Computed values

At the r²SCAN+rVV10 level, Ge1 S2 Se4 Sn2 in P3m1 shows a mean atomic volume of 24.1 Å3/atom.

According to PBEsol, Al1 Au2 La1 in R3̄m has an electronic density of states near the Fermi level (within about 0.2 eV) of 0.808 states/eV per atom, an average vF of 4.469 10⁵ m/s, a shear modulus (VRH average) of 27.43 GPa, a Hill Young's modulus EH of 74.92 GPa, a c11 of 148.2 GPa and a c12 of 76.27 GPa.

At the Stillinger-Weber (force field) level, Hg7 S5 Te2 in R3m shows a c44 of 18.15 GPa, a Poisson's ratio (Hill) of 0.356, a polycrystalline longitudinal sound velocity of 3.224 km s⁻¹, a transverse elastic wave velocity in the polycrystal of 1.524 km s⁻¹ and a ΘD (elastic) of 169.7 K.

At the HISS level, Lu4Ir2AgAuC2 in I4/mmm shows an electronic density of states near the Fermi level (within about 0.2 eV) of 0.202 states/eV per atom.

According to r²SCAN, Cd1 Ga4 O8 Zn1 in C2/m (strained +1.2% in shear between [001] and [010]) has a total energy per atom referenced to zero strain of 0.265 meV/atom and a shear stress σs of 0.653 GPa.

When Co1 Si1 V1 (Pnma) is measured, the volume is 12.23 Å³/atom (293 K, diffraction). At the PET-OMat-S (machine-learned potential) level, Co1 Si1 V1 in F4̄3m shows a mean atomic volume of 13.3 Å3/atom.

According to PBEsol, W3Te4 in P63/m has a lowest optical-branch frequency at the BZ center (negative for an imaginary mode) of 52.89 1/cm.

At the r²SCAN level, Cs2Li3H5 in C2/m shows a directional harmonic mean hole mass ⟨1/mh*⟩⁻¹ of 1.023 m₀.

According to PBEsol, Mg1 S2 Zn1 in R3m has a calculated minimum direct band gap of 2.372 eV.

At the MACE-MPA-0+D3(BJ) (machine-learned potential) level, Hf1 O6 Zr2 in P3̄1m shows a c44 of 128.1 GPa, a Poisson's ratio (Hill) of 0.294, a polycrystalline longitudinal sound velocity of 7.016 km s⁻¹, a transverse elastic wave velocity in the polycrystal of 3.792 km s⁻¹ and a ΘD (elastic) of 541.1 K.

According to PBEsol, W3Mo in Cmcm has an electronic density of states near the Fermi level (within about 0.2 eV) of 0.472 states/eV per atom.

When unstrained Zn2GeO4 (R-3) is measured, the band gap is 4.4 eV (powder, diffuse reflectance). At the HSE06 level, zinc germanate in I4̄2m (lattice fixed to that of Zn₂SiO₄) shows a calculated energy band gap of 4.08 eV.